V2CoNi2Si4 [P3m1] by BLYP → net magnetic moment μ 0.2 μB/atom
PbB₂O₃F₂ [P31m, no. 157], 2D slab, 1 layer by r²SCAN+rVV10 → cleavage energy 1.8 J/m2
Rb₂ThSnS₄ [P2/m, no. 10], Sr replacing Rb (site 2 of 2), 1 in 8 by HSE06 (remark: doubtful: it includes the strain energy of another functional's geometry) → substitution energy E_sub 0.2 eV
L12 Mn3Pt [Pm-3m] by WC → DOS within ~0.4 eV of EF 1.350 states/eV per atom, spin polarisation in the vicinity of the Fermi level -15.78 %, largest single-site spin moment (m_max) 3.567 μB; vs measured: ordered moment 3 μB (for Mn, 77 K, neutron powder diffraction)